Compound, Symmetry, Theory, Bandgap computed using r2SCAN with SOC [eV], observed
KGa3, I-4m2, r²SCAN with spin-orbit coupling, 0.41, -
Tl3AsSe3, R3m, r²SCAN with spin-orbit coupling, 0.69, band gap = 1.3 eV
Br2 I1 Rb2 Tl1, No. 164, r²SCAN with spin-orbit coupling, 2.97, -
NaMgSb, F-43m, r²SCAN with spin-orbit coupling, 1.25, -
paraelectric antimony sulfoiodide, -, r²SCAN with spin-orbit coupling, 1.61, band gap = 1.88 eV
Hf1 O4 Pb2, No. 42, r²SCAN with spin-orbit coupling, 2.16, -
Ba1 Br3 I3 La1 Na1, No. 174, r²SCAN with spin-orbit coupling, 2.77, -
Cs2 Ge1 I6 Sn1, No. 8, r²SCAN with spin-orbit coupling, 0.20, "Cs2 Ge1 I6 Sn1 (alloy, R3m): band gap = 1.5 eV (film, optical absorption)"
BiCdO2Cl, P21/m, r²SCAN with spin-orbit coupling, 3.35, -
In1 Si1 Te3, No. 148, r²SCAN with spin-orbit coupling, 0.75, -
K3TlF4, I4/mmm, r²SCAN with spin-orbit coupling, 3.96, -
Bi2 Se4 Sn1, No. 160, r²SCAN with spin-orbit coupling, 0.28, -
Li3SbS3, R3m, r²SCAN with spin-orbit coupling, 2.93, -
Ga2 O4 Pb1, No. 40, r²SCAN with spin-orbit coupling, 3.79, -
antimony selenoiodide (SbSeI), No. 12, r²SCAN with spin-orbit coupling, 1.15, SbSeI (Pnma): optical gap = 1.63 eV (optical absorption)
anti-K2NiF4-type Ca4Sb2O, -, r²SCAN with spin-orbit coupling, 1.11, -
Cu1 Lu1 Se2, No. 62, r²SCAN with spin-orbit coupling, 1.50, -
AuSbSe, Pca21, r²SCAN with spin-orbit coupling, 0.30, -
half-Heusler LiMgBi, F-43m, r²SCAN with spin-orbit coupling, 0.53, band gap = 0.4 eV (antifluorite type)
Ga4SeS3, R3m, r²SCAN with spin-orbit coupling, 1.81, -
Br2 Hg3 In2 Te5, No. 44, r²SCAN with spin-orbit coupling, 0.59, -